Computed values

compound	symmetry	system	functional	average volume per atom [Å³ per atom]	experiment
tetragonal BAl₂Sb₃	I4̄m2, No. 119	-	SevenNet-l3i5 (machine-learned potential)	26.0	-
monoclinic GeCO₄	Cc, No. 9	-	SevenNet-l3i5 (machine-learned potential)	11.5	-
MnFeCo3Ni3	P-4m2	-	DFT (PBEsol)	10.6	-
tetragonal ordered Ba₀.₅Sr₀.₅HfO₃	P4/mmm, No. 123	-2% biaxial strain parallel to (001)	DFT (PBE)	14.2	-
cubic perovskite CsHgF3	Pm-3m	-1% biaxial strain in the (001) plane	DFT (PBE)	20.2	unstrained CsHgF3 (Pm-3m): volume = 19.09 Å³/atom (diffraction)
monoclinic Be₃ZnO₃Se	Pm, No. 6	+1.5% uniaxial deformation along [100]	SevenNet-0+D3(BJ) (machine-learned potential)	11.2	-
cubic PtCuCo	F4̄3m, No. 216	-	DFT (PBEsol)	14.3	-
Na4Mn7CoO16	P2/m	-	PBE+U	11.6	-
hexagonal dinickel germanide	P6₃/mmc, No. 194	P = 20 GPa	DFT (PBE)	10.9	-
monoclinic WTi	P2₁/m, No. 11	-	DFT (PBEsol)	15.7	-
tetragonal cesium dibromochloride	P4/mmm, No. 123	-	PET-MAD-S 1.6 (machine-learned potential)	48.0	-
WAl4	Cm	+1% uniaxial strain along [001]	PET-OMAD-S (machine-learned potential)	15.9	-
monoclinic SnSi₂Ge₃	Cc, No. 9	-	r2SCAN meta-GGA	23.5	-
monoclinic AuAg₃Sn₄	C2/m, No. 12	-	DFT (PBEsol)	22.8	-
2H-silicon carbide	P6₃mc, No. 186	-	GFN1-xTB (tight binding)	11.3	volume = 10.34 Å³/atom (diffraction)
tetragonal ordered PbS₀.₅Se₀.₅	P4/nmm, No. 129	-	PET-MAD-S 1.6 (machine-learned potential)	28.2	-